W₃ReS₈ (Pmm2, #25) (+2.4% [001] uniaxial strain, lateral dimensions fixed) was studied in GFN1-xTB (tight binding) (remark: doubtful: it relaxed to a cell whose proportions differ from the given one's by over 8%), where its theoretical electronic band gap equals 0.00 eV.

Within HSE06@PBE, Ba₂ZrSnO₆ (P4/mmm, #123) ((110) plane strained biaxially by +1.2%) is found to have a theoretical electronic band gap of 4.99 eV. As measured, unstrained BaZr0.5Sn0.5O3 (alloy, Pm-3m) has a band gap of 4.2 eV (UV-vis diffuse reflectance at room temperature).

Within DFT-r2SCAN, ZrPtSe₄ (P2/c, #13) ((100) plane strained biaxially by +0.5%) is found to have a theoretical electronic band gap of 0.47 eV.

Within PBE0@PBE, HgMgSeTe (R3m) is found to have a theoretical electronic band gap of 1.67 eV.

Within HSE06@PBE, cubic yttrium sesquioxide (Ia3̄, #206) (at p = 8 GPa) is found to have a theoretical electronic band gap of 5.99 eV. When Y2O3 (Ia-3) at ambient pressure is measured, the band gap is 5.6 eV (approximate).

AlN (aluminium nitride) (F4̄3m, #216) was studied in SCAN, where its theoretical electronic band gap equals 3.94 eV. In experiments on it, the band gap is 5.4 eV (zincblende, indirect).

Within HSE06@PBE, PbZnS₂ (P3m1, #156) (constrained to the HgZnS₂ lattice) is found to have a theoretical electronic band gap of 0.95 eV.

cubic strontium titanium trioxide (Pm3̄m, #221) was studied in optB88-vdW, where its theoretical electronic band gap equals 1.82 eV. Experimentally, SrTiO3 (Pm-3m) has a band gap of 3.2 eV (powder, photoelectrochemical photocurrent spectrum).

ScInGa₂O₆ (R3, #146) was studied in DFT (LDA), where its theoretical electronic band gap equals 2.72 eV.

Within DFT-PBEsol, Sr₂PbZrO₆ (Fm3̄m, #225) is found to have a theoretical electronic band gap of 2.80 eV.

Pb₆S₃Se₂Te (P2/m, #10) (uniaxial strain ε = -1% along [100]) was studied in DFT-PBEsol, where its theoretical electronic band gap equals 0.00 eV.

Within GLLB-SC, AsNbO4 (Pna21) (+0.8% uniaxial strain along [001]) is found to have a theoretical electronic band gap of 4.76 eV.

Within HSE06@PBE, ferroelectric lithium metaniobate is found to have a theoretical electronic band gap of 5.45 eV. Experiment gives it an optical gap of 3.94 eV (ferroelectric, congruent, UV-VIS absorption).

Within DFT-PBEsol, VMo2N3 (P-6m2) (on the lattice of TiMo2N3) is found to have a theoretical electronic band gap of 0.00 eV.

MnNiAg₂ (P4/mmm, #123) was studied in DFT-PBE, where its theoretical electronic band gap equals 0.00 eV.

ordered W₀.₅Mo₀.₅Se₂ (P3̄m1, #164) (uniaxial strain ε = -1.5% along [112̄0]) was studied in HSE06@PBE, where its theoretical electronic band gap equals 1.20 eV. When W0.5Mo0.5Se2 (monolayer, P63/mmc) is measured, the optical gap is 1.63 eV (monolayer, 12 K, photoluminescence).

Within DFT-PBE, ordered Ge₁.₅Si₁.₅N₄ (R3, #146) is found to have a theoretical electronic band gap of 3.08 eV.

ordered Sc₀.₈In₀.₂N (C2/m, #12) ((001) plane strained biaxially by +0.8%) was studied in WC, where its theoretical electronic band gap equals 0.67 eV.

CaMgPt₆O₈ (Pm3̄, #200) ((110) plane strained biaxially by +1%) was studied in DFT-PBE, where its theoretical electronic band gap equals 0.00 eV.

B20 CoSi (P213) (-3% uniaxial strain along [110]) was studied in DFT-PBE, where its theoretical electronic band gap equals 0.00 eV.

Li₆S₂HI (C2, #5) ((001) plane strained biaxially by +1.5%) was studied in HSE06@PBE, where its theoretical electronic band gap equals 4.05 eV.

KMoAl2F6 (Fm-3m) was studied in DFT (LDA), where its theoretical electronic band gap equals 0.00 eV.

Within HSE06@PBE, Li8HfO6 (R-3) is found to have a theoretical electronic band gap of 7.36 eV.

L12-ordered PdFe₃ was studied in WC, where its theoretical electronic band gap equals 0.00 eV.